PET-MAD-S 1.6 (machine-learned potential) predicts that CdBeSSe (Pmm2) has a shear modulus (VRH average) of 30.63 GPa, an E_VRH of 79.90 GPa, a Hill-averaged Poisson ratio of 0.304, a speed of sound (longitudinal, polycrystalline) of 4.840 km/s, a vt (polycrystal) of 2.568 km/s and a θD from elastic constants of 310.8 K.

PET-OMAD-S (machine-learned potential) predicts that IrRhAl6 (P-6m2) has a shear modulus (VRH average) of 45.28 GPa, an E_VRH of 123.9 GPa, a C11 of 235.0 GPa, a C12 of 151.6 GPa, a C13 of 98.09 GPa and a C33 of 247.8 GPa.

DFT-PBE predicts that ordered Sn0.625Si0.375 (P-43m) (remark: doubtful) has a shear modulus (VRH average) of 26.65 GPa, an E_VRH of 67.65 GPa, a C11 of 75.92 GPa, a C12 of 35.39 GPa, a C44 of 32.00 GPa and a Hill-averaged Poisson ratio of 0.269.

DFT-PBEsol predicts that β-SnTe has a shear modulus (VRH average) of 30.82 GPa, an E_VRH of 75.95 GPa, a Hill-averaged Poisson ratio of 0.232, a speed of sound (longitudinal, polycrystalline) of 3.664 km/s, a vt (polycrystal) of 2.165 km/s and a θD from elastic constants of 227.1 K. When it is measured, the shear modulus is 20.8 GPa (isotropic average of measured elastic constants), the Young's modulus is 51.2 GPa (ultrasonic pulse echo), the Poisson's ratio is 0.267 (isotropic average of measured elastic constants), the longitudinal speed of sound is 3005 m/s, the transverse speed of sound is 1838 m/s and the Debye temperature is 139 K (high-temperature constant value).

EAM (force field) gives PtCu5 (C2/m) a shear modulus (VRH average) of 57.78 GPa and an E_VRH of 153.8 GPa.

PET-OMat-S (machine-learned potential) gives delafossite AgInO2 a shear modulus (VRH average) of 28.43 GPa, an E_VRH of 78.29 GPa, a C11 of 153.6 GPa, a C12 of 62.03 GPa, a C13 of 71.71 GPa and a C33 of 268.0 GPa.

PET-OMat-S (machine-learned potential) gives rocksalt VN a shear modulus (VRH average) of 148.3 GPa, an E_VRH of 378.8 GPa, a C11 of 572.7 GPa, a C12 of 137.8 GPa, a C44 of 114.3 GPa and a Hill-averaged Poisson ratio of 0.277. Experimentally, it has a shear modulus of 142 GPa (NaCl type) and a Young's modulus of 357 GPa (NaCl type). Experimentally, VN (Fm-3m) has a Poisson's ratio of 0.256 (film, VRH average of measured elastic constants). Experimentally, VN (cubic, Fm-3m) has a C11 of 537 GPa (epitaxial single-crystal film on MgO(001), 2.6 um thick, SAW velocity directional variation), a C12 of 142 GPa (epitaxial single-crystal film on MgO(001), 2.6 um thick, SAW velocity directional variation) and a C44 of 138 GPa (epitaxial single-crystal film on MgO(001), 1.2 um thick, SAW velocity directional variation).

SevenNet-l3i5 (machine-learned potential) predicts that CuPt-ordered InGaSb2 (R3m) has a shear modulus (VRH average) of 14.52 GPa, an E_VRH of 37.85 GPa, a total energy with respect to the P3m1 structure of 0.07 meV atom⁻¹, a Hill-averaged Poisson ratio of 0.303, a calculated Vickers hardness (empirical relation) of 2.193 GPa and a speed of sound (longitudinal, polycrystalline) of 3.106 km/s.

PET-OMAD-S (machine-learned potential) gives TaSiC2 (R3m) a shear modulus (VRH average) of 88.50 GPa, an E_VRH of 232.1 GPa, a C11 of 360.0 GPa, a C12 of 110.8 GPa, a C13 of 129.9 GPa and a C33 of 388.1 GPa.

DFT-PBE predicts that tetragonal rutile SnO2 has a shear modulus (VRH average) of 84.00 GPa, an E_VRH of 216.6 GPa, a C11 of 208.8 GPa, a C12 of 139.7 GPa and a C13 of 127.2 GPa. Experiment gives it a shear modulus of 101.8 GPa (single crystal, average of measured elastic constants), a Young's modulus of 263 GPa (298 K), a C11 of 261.7 GPa (cassiterite (rutile structure), 298 K), a C12 of 177 GPa (single crystal, ultrasonic pulse superposition) and a C13 of 156 GPa (single crystal, ultrasonic pulse superposition).

DFT (LDA) gives Cd2Bi2Te5 (P-3m1) a shear modulus (VRH average) of 11.01 GPa, an E_VRH of 29.48 GPa, a C11 of 50.63 GPa, a C12 of 22.07 GPa, a C13 of 21.22 GPa and a C33 of 44.12 GPa.

DFT-PBEsol predicts that wurtzite BP has a shear modulus (VRH average) of 163.8 GPa, an E_VRH of 371.8 GPa, a C11 of 412.7 GPa, a C12 of 63.33 GPa and a C13 of 28.20 GPa. Measurements on BP (F-43m) find a shear modulus of 157 GPa (polycrystal, derived from nanoindentation modulus and X-ray bulk modulus) and a Young's modulus of 324 GPa.

GFN1-xTB (tight binding) predicts that GaB3P4 (P-43m) has a shear modulus (VRH average) of 78.69 GPa, an E_VRH of 194.8 GPa, a C11 of 210.2 GPa, a C12 of 80.68 GPa, a C44 of 89.61 GPa and a Hill-averaged Poisson ratio of 0.238.

PET-MAD-S 1.6 (machine-learned potential) predicts that spinel ZnIn2O4 (Fd-3m) has a shear modulus (VRH average) of 61.76 GPa, an E_VRH of 163.4 GPa, a C11 of 216.0 GPa, a C12 of 122.5 GPa, a C44 of 74.41 GPa and a Hill-averaged Poisson ratio of 0.323.

MACE-MPA-0 (machine-learned potential) gives BaYAg2O5 (P4/mmm) a shear modulus (VRH average) of 27.69 GPa, an E_VRH of 75.02 GPa, a C11 of 225.8 GPa, a C12 of 105.0 GPa, a C13 of 72.99 GPa and a C33 of 61.11 GPa.

MACE-MPA-0 (machine-learned potential) predicts that SnSiO3 (Pm-3m) has a shear modulus (VRH average) of 63.03 GPa, an E_VRH of 169.8 GPa, a C11 of 199.6 GPa, a C12 of 177.7 GPa, a C44 of 161.3 GPa and a Hill-averaged Poisson ratio of 0.347.

SevenNet-l3i5 (machine-learned potential) predicts that BaSrZr2O6 (Pmm2) has a shear modulus (VRH average) of 73.61 GPa, an E_VRH of 188.0 GPa, a Hill-averaged Poisson ratio of 0.277, a speed of sound (longitudinal, polycrystalline) of 6.576 km/s, a vt (polycrystal) of 3.651 km/s and a θD from elastic constants of 489.4 K.

PET-OMat-S (machine-learned potential) predicts that ordered PdGe0.25Si0.75 (Pm) has a shear modulus (VRH average) of 48.39 GPa and an E_VRH of 129.8 GPa.

PET-OMat-S+D3(BJ) (machine-learned potential) predicts that PbCdI4 (P3m1) has a shear modulus (VRH average) of 7.03 GPa, an E_VRH of 18.18 GPa, a C11 of 28.38 GPa, a C12 of 11.88 GPa, a C13 of 8.13 GPa and a C33 of 20.86 GPa.

PET-OMat-S (machine-learned potential) gives Ni3Ag3Sn2 (Pmm2) a shear modulus (VRH average) of 24.81 GPa and an E_VRH of 68.89 GPa.

PET-OMat-S (machine-learned potential) gives Ta5CrC3N3 (Imm2) a shear modulus (VRH average) of 153.1 GPa, an E_VRH of 390.5 GPa, a Hill-averaged Poisson ratio of 0.275, a speed of sound (longitudinal, polycrystalline) of 6.292 km/s, a vt (polycrystal) of 3.505 km/s and a θD from elastic constants of 515.0 K.

MACE-MPA-0 (machine-learned potential) gives HfCrN2 (P4/mmm) a shear modulus (VRH average) of 97.17 GPa, an E_VRH of 254.6 GPa, a C11 of 386.3 GPa, a C12 of 176.6 GPa, a C13 of 112.3 GPa and a C33 of 436.2 GPa.

PET-OMat-S (machine-learned potential) gives Ca2HfPtO6 (C2/m) a shear modulus (VRH average) of 66.32 GPa, an E_VRH of 171.8 GPa, a Hill-averaged Poisson ratio of 0.296, a speed of sound (longitudinal, polycrystalline) of 5.542 km/s, a vt (polycrystal) of 2.986 km/s and a θD from elastic constants of 430.2 K.

GFN1-xTB (tight binding) predicts that InAl5P2As4 (Pmm2) has a shear modulus (VRH average) of 25.68 GPa, an E_VRH of 68.42 GPa, a Hill-averaged Poisson ratio of 0.332, a calculated Vickers hardness (empirical relation) of 3.878 GPa, a speed of sound (longitudinal, polycrystalline) of 5.183 km/s and a vt (polycrystal) of 2.598 km/s.

MACE-MPA-0 (machine-learned potential) gives Ti3Ta2Rh4Cu (P4mm) a shear modulus (VRH average) of 59.03 GPa, an E_VRH of 160.7 GPa, a C11 of 280.9 GPa, a C12 of 126.8 GPa, a C13 of 163.4 GPa and a C33 of 273.6 GPa.

SevenNet-l3i5 (machine-learned potential) gives Sr2ZrNbO6 (P4/mmm) a shear modulus (VRH average) of 66.83 GPa, an E_VRH of 175.9 GPa, a C11 of 244.7 GPa, a C12 of 150.4 GPa, a C13 of 83.42 GPa and a C33 of 311.9 GPa.

WC predicts that wurtzite InP has a shear modulus (VRH average) of 31.47 GPa, an E_VRH of 81.32 GPa, a C11 of 110.7 GPa, a C12 of 47.58 GPa and a C13 of 35.63 GPa. In experiments on InP (F-43m), the shear modulus is 33 GPa. In experiments on InP (zincblende, F-43m), the Young's modulus is 92 GPa (single crystal, 300 K, any direction within (111) plane, derived from measured elastic constants, ultrasound velocity).

PET-MAD-S 1.6 (machine-learned potential) gives Ga3Sb2As (Imm2) a shear modulus (VRH average) of 33.48 GPa, an E_VRH of 83.08 GPa, a Hill-averaged Poisson ratio of 0.241, a calculated Vickers hardness (empirical relation) of 5.056 GPa, a speed of sound (longitudinal, polycrystalline) of 4.237 km/s and a vt (polycrystal) of 2.477 km/s.

Stillinger-Weber (force field) predicts that ZnHgSeTe (P3m1) has a shear modulus (VRH average) of 19.09 GPa, an E_VRH of 51.36 GPa, a C11 of 75.92 GPa, a C12 of 42.68 GPa, a C13 of 42.45 GPa and a C33 of 94.35 GPa.

MACE-MPA-0 (machine-learned potential) predicts that MnFePt6 (I4/mmm) has a shear modulus (VRH average) of 93.79 GPa, an E_VRH of 249.4 GPa, a Hill-averaged Poisson ratio of 0.330, a speed of sound (longitudinal, polycrystalline) of 4.577 km/s, a vt (polycrystal) of 2.307 km/s and a θD from elastic constants of 311.6 K.

DFT-PBE gives GaAlAs2 (Pmn21) a shear modulus (VRH average) of 40.34 GPa, an E_VRH of 100.1 GPa, a Hill-averaged Poisson ratio of 0.240, a calculated Vickers hardness (empirical relation) of 6.091 GPa and a speed of sound (longitudinal, polycrystalline) of 5.216 km/s.

MACE-MPA-0 (machine-learned potential) gives WAs (I41md) a shear modulus (VRH average) of 85.75 GPa, an E_VRH of 225.9 GPa, a C11 of 350.4 GPa, a C12 of 229.7 GPa, a C13 of 135.2 GPa and a C33 of 238.2 GPa.